Computed values

Formula	Symmetry	System	measured	Theory	Remark	Result
TaSi4C5	P3m1	-	-	LDA	-	density of electronic states g(E) within roughly 0.4 eV on either side of the Fermi level 0.222 states/eV per atom
Ga2AlAs3	Imm2, orthorhombic	(010) surface, 12.1 Å film	-	PBE	-	E_vac − E_VBM 5.08 eV
PdNiGe	Pmn21, orthorhombic	(100) surface, 7.8 Å film	-	PBE	doubtful: it includes the strain energy of another functional's geometry	surface energy γ 1.10 J/m²
ordered SnS0.5Se0.5	Pmc21, orthorhombic	-	-	LDA	-	theoretical smallest direct gap 0.753 eV
rock-salt TiC	Fm-3m	(001) surface, 4.3 Å film	TiC (Fm-3m): mean surface energy = 1.19 J/m² (face)	PET-OMAD-S (machine-learned potential)	-	surface energy γ 2.00 J/m²
Al	-	(0001) film, about 7 Å thick	-	PBEsol	-	unit-cell parameter a 2.824 Å; mean nearest-neighbour (NN) spacing 2.824 Å; thickness between the outermost atoms 4.703 Å
zinc-blende CdTe	F-43m	Ga substituting for Cd, 1 in 16	-	PBEsol	-	substitution energy E_sub 1.00 eV
Cd2SnS3	P-3m1, trigonal	neutral S-site vacancy (next to 3 Cd and 3 Sn), 24-atom cell, from the pure elements	-	BLYP	doubtful: it includes the strain energy of another functional's geometry	formation energy 1.77 eV
ordered Hf0.75Zr0.25O2	I-42m, tetragonal	Hf-site Cu (site 1 of 2), 1 in 6	-	SCAN	-	net spin magnetic moment per cell 1 Bohr magnetons; max. atomic spin moment m_s 0.427 Bohr magnetons
rock-salt potassium chloride	Fm-3m, cubic	(110) surface, 11.3 Å film	bulk KCl (rock-salt, Fm-3m): band gap = 8.5 eV (approximate)	HSE06	-	theoretical smallest direct gap 5.498 eV
ordered GaSe0.5S0.5	P-3m1, trigonal	two-dimensional crystal, 2 layers	-	PBE+D3(BJ)	-	E_vac − E_VBM 5.59 eV
In2NP	P3m1, trigonal	(11-20) surface, 7.6 Å film	-	PBEsol	-	E_vac − E_VBM 5.26 eV
β-yttrium pyrosilicate	C2/m, monoclinic	-	volume = 12.92 Å³/atom (280 K, diffraction)	r2SCAN+rVV10	-	mean atomic volume 12.9 Å3/atom
HfVTe4	P2/m, monoclinic	vanadium-site Bi, 1 in 4	-	SCAN	doubtful: it includes the strain energy of another functional's geometry	substitution energy E_sub 1.62 eV
Pd2GeSi	Pmn21	-	-	PET-OMAD-S (machine-learned potential)	without LO-TO splitting	highest phonon wavenumber at q = 0 (without LO–TO splitting) 361 1/cm
K2Ba3SrCa2	R3m	-	-	PET-OMAD-S (machine-learned potential)	-	mean atomic volume 55.6 Å3/atom
CsSnI2Br perovskite	P4/mmm, tetragonal	-	-	PET-OMat-S (machine-learned potential)	-	heat of formation -1.17 eV atom⁻¹
Cu2CdSnO4	P312, trigonal	neutral O-site vacancy (3-fold site), 24-atom cell	-	PBEsol	doubtful: the average over energy may be far from the value at the Fermi level itself, and can even change the other way	density of electronic states g(E) within roughly 0.4 eV on either side of the Fermi level 0.166 states/eV per atom
PtNiTe2	P-3m1	(10-10) surface, 3.6 Å film	-	optB88-vdW	doubtful: it includes the strain energy of another functional's geometry	surface energy γ 0.61 J/m²
CsBi2	Fd-3m, cubic	-	-	PBEsol	doubtful	density of electronic states g(E) within roughly 0.4 eV on either side of the Fermi level 0.601 states/eV per atom
Ti4GaAlC2	P-6m2	neutral N interstitial, 32-atom cell, from the pure elements	-	PET-OMAD-S (machine-learned potential)	-	formation energy -1.38 eV
ordered In0.5Ga0.5Sb	P3m1, trigonal	(11-20) surface, 11.1 Å film	-	PBE	doubtful: it includes the strain energy of another functional's geometry	surface energy γ 0.33 J/m²
TaW2	Fmmm, orthorhombic	(001) surface, 6.8 Å film	-	r²SCAN	-	work function Φ 4.96 eV
ordered W0.75Mo0.25STe	Pm, monoclinic	-	-	LDA	-	average electron effective mass 0.53 m_e